compound	space group	case	method	remark	result	experimental value
BaSrFe$_2$S$_6$	No. 225	-	PBEsol+SOC	-	net magnetic moment 0.68 μB per atom	-
CsRb$_2$Au$_3$Br$_6$	No. 12	-	GGA-PBEsol	-	formation energy -0.98 eV per atom	-
Pt$_3$TeS$_5$	No. 8	uniaxial [010] strain of -1.5%	rVV10	-	density of states within about 0.2 eV of the Fermi level 0.112 states/eV per atom; energy relative to the unstrained cell 1.852 meV/atom; uniaxial stress, positive in tension -1.904 GPa	-
BaYAu2	P4/mmm	on the lattice of BaCaAu2	r²SCAN	-	mean distance to the nearest neighbour 3.135 Å; mean distance from the Y site to its 8 nearest neighbours 3.082 Å	-
ScAgCuSn	F-43m	-	r²SCAN	-	density 7.790 g/cm³; mean distance to the nearest neighbour 2.852 Å; lattice constant a 6.586 Å; mean distance from the Sn site to its 8 nearest neighbours 2.852 Å	-
ZnHfN$_2$	No. 122	-	PET-MAD-S 1.6 (machine-learned potential)	-	shear modulus (Hill average) 54.15 GPa; Young's modulus (Hill average) 144.8 GPa; elastic constant C11 179.1 GPa; elastic constant C12 128.2 GPa; elastic constant C13 127.8 GPa; elastic constant C33 215.9 GPa	-
3R-MoSe2	R3m	-2.4% uniaxial strain along [0001]	r²SCAN+D3(BJ)	-	lowest optical phonon at the zone centre (negative if imaginary) 172.4 cm⁻¹; mean lattice thermal conductivity at 300 K 32.83 W/(m K); lattice thermal conductivity across the c axis at 300 K 46.43 W/(m K); lattice thermal conductivity along the c axis at 300 K 5.619 W/(m K); mean lattice thermal conductivity at 300 K with a single isotope of each element 36.04 W/(m K)	unstrained MoSe2 (P63/mmc): thermal conductivity = 35 W/(m K) (in the basal plane, 295 K, time-domain thermoreflectance), thermal conductivity = 30 W/(m K) (in the basal plane, 295 K, frequency-domain magneto-optical Kerr effect), thermal conductivity = 2.5 W/(m K) (along c, 295 K, time-domain thermoreflectance)
wurtzite MgSe	No. 186	ε$_{biax}$ = -0.75% in the (11-20) plane	GGA-PBEsol	-	lowest optical phonon at the zone centre (negative if imaginary) 53.28 cm⁻¹; mean electronic relative permittivity 4.757; long-wavelength refractive index (mean over directions) 2.181	unstrained MgSe (phase not stated): refractive index = 2.48 (at 589 nm); unstrained MgSe (rock-salt, Fm-3m): electronic permittivity = 5.95
GaB$_3$AsBi$_3$	No. 8	-	GGA-PBEsol	-	formation energy 0.55 eV per atom	-
Ta3Cu2	I4/mmm	-	HSE06	-	formation energy 0.04 eV per atom	-
LiAl$_2$	No. 225	-	HSE12+SOC	without LO-TO splitting	highest zone-center phonon frequency 482 cm⁻¹	-
CdI2-type GeI2	P-3m1	+0.75% biaxial strain in the (0001) plane	r²SCAN+rVV10	without LO-TO splitting	highest zone-center phonon frequency 172 cm⁻¹	-